* D022 TaPt3 (I4/mmm): r2SCAN meta-GGA phonon resistivity ρ$_{ph}$ perpendicular to c at T = 300 K 14.39 μΩ·cm, ρ$_{ph}$(300 K) along c 9.514 μΩ·cm, λ$_{ep}$ 0.219, electronic MFP λ$_{e}$ (T = 300 K) 12.95 nm
* InB$_{3}$Sb$_{4}$ (#8): DFT (PBEsol) (remark: without LO-TO splitting) highest Γ-point phonon frequency 571 cm⁻¹
* Ta5Au (Cmmm): MS-PBEl calculated band gap 0.0 eV
* V$_{2}$MoRu (#123): r2SCAN meta-GGA (remark: without LO-TO splitting) highest Γ-point phonon frequency 302 cm⁻¹
* Ti$_{2}$WCu$_{6}$ (#191): EAM (force field) elastic modulus C$_{44}$ 28.02 GPa, ν (Hill average) 0.328, longitudinal wave speed c$_{L}$ in a polycrystal 4.640 km/s, transverse wave speed c$_{T}$ in a polycrystalline solid 2.347 km/s, Debye temperature from elastic constants 326.2 K
* Hf$_{2}$O (#136): DFT (PBEsol) density of states within about 0.2 eV of the Fermi energy 0.435 states/eV per atom, direction-averaged Drude plasma frequency 4.002 eV, bare in-plane plasma frequency ω$_{p}$,ab 3.955 eV, ω$_{p}$ ∥ c 4.093 eV, direction-averaged resistivity scaling figure of merit (ρ$_{0λ}$) 14.94 10⁻¹⁶ Ω m², basal-plane resistivity scaling figure of merit (ρ$_{0λ}$) 15.53 10⁻¹⁶ Ω m²
* Al4CO4 (Cmc21): HISS calculated band gap 5.9 eV
* Cu2HgSiSeTe3 (Cm), -3.6% uniaxial strain along [100], other dimensions held: HLE17 calculated min. direct gap 0.514 eV
* wurtzite aluminum phosphide (#186), at a pressure of 3 GPa: GFN1-xTB (tight binding) atomic volume 21 Å^3/atom
* Ca2CdSeO6 (R-3): r2SCAN meta-GGA electron effective mass m* 0.48 mₑ
* Pd$_{3}$In (#221): PET-OMAD-S (machine-learned potential) atomic volume 16 Å^3/atom
* AlSb (F-43m): PET-OMat-S (machine-learned potential) atomic volume 30 Å^3/atom; vs experiment: volume = 28.86 Å³/atom (diffraction)
* Ba2Ag2S2Se (C2/m), -1.5% biaxial strain in the (001) plane: SevenNet-l3i5 (machine-learned potential) atomic volume 29 Å^3/atom
* Ba$_{2}$In$_{3}$Ge (#166): HSE06 hybrid DFT lowest optical phonon frequency at Γ (imaginary shown as negative) 32.80 cm⁻¹
* tin carbide (#156), +2.4% biaxial (0001) strain at constant perpendicular cell length: DFT (PBEsol) strain-induced change in total energy 18.83 meV per atom, mean in-plane stress σ$_{∥}$ (positive = tensile) 7.461 GPa
* Sc2N (P-3m1): HSE06 hybrid DFT (remark: without LO-TO splitting) highest Γ-point phonon frequency 452 cm⁻¹
* NaCuC$_{2}$ (#123), -0.5% uniaxial deformation along [100]: r2SCAN+D4 lowest optical phonon frequency at Γ (imaginary shown as negative) 100.4 cm⁻¹
* Ti$_{2}$YS (#160), at the lattice parameters of Ti$_{2}$InS: HSE06 hybrid DFT calculated band gap 0.0 eV
* CaHfSb$_{2}$ (#160): MS0 formation energy from the elements -0.7 eV per atom
* BaSr$_{5}$Si$_{2}$O$_{10}$ (#42), (001) in-plane biaxial strain of -2.4%: DFT (PBEsol) (remark: without LO-TO splitting) highest Γ-point phonon frequency 930 cm⁻¹
* Sc$_{3}$In$_{2}$Al$_{2}$N$_{7}$ (#166), (0001) in-plane biaxial strain of -2%: r2SCAN meta-GGA atomic volume 10 Å^3/atom
* Ga$_{4}$As$_{2}$BiP (#82): r2SCAN meta-GGA (remark: without LO-TO splitting) highest Γ-point phonon frequency 329 cm⁻¹
* MgHgS$_{2}$ (#115), -1% uniaxial deformation along [100]: HSE06 hybrid DFT calculated band gap 2.0 eV
* Ga$_{2}$AlNP$_{2}$ (#119), +3% uniaxial deformation along [001]: MS-PBEl atomic volume 17 Å^3/atom
* sodium lanthanum titanate (#146): HSE12s (remark: doubtful) atomic volume 11 Å^3/atom
* MgRh$_{2}$ZnGa$_{2}$ (#164): DFT (PBEsol) lowest optical phonon frequency at Γ (imaginary shown as negative) 79.90 cm⁻¹, phonon resistivity ρ$_{ph}$ perpendicular to c at T = 300 K 17.89 μΩ·cm, ρ$_{ph}$(300 K) along c 28.09 μΩ·cm, λ$_{ep}$ 0.603, electronic MFP λ$_{e}$ (T = 300 K) 5.249 nm
* Y2Pt3RhAl2 (P3m1): PET-OMat-S (machine-learned potential) formation energy from the elements -1.1 eV per atom
* W$_{2}$Ru$_{3}$Ir$_{3}$ (#38): DFT (PBEsol) Debye temperature from elastic constants 478.2 K
* Lu6Al2O (Fm-3m): SevenNet-0 (machine-learned potential) Hill-averaged shear modulus G$_{H}$ 12.26 GPa, Hill-averaged Young's modulus 34.25 GPa, elastic modulus C$_{11}$ 68.68 GPa, elastic modulus C$_{12}$ 48.20 GPa, elastic modulus C$_{44}$ 13.84 GPa, ν (Hill average) 0.396
* Sr$_{3}$InO (#221): SevenNet-0 (machine-learned potential) (remark: without LO-TO splitting) highest Γ-point phonon frequency 251 cm⁻¹
* Ga$_{3}$InNAs$_{3}$ (#25): r2SCAN+SOC atomic volume 21 Å^3/atom
* AlNbMo$_{4}$ (#164): r2SCAN+rVV10 calculated band gap 0.0 eV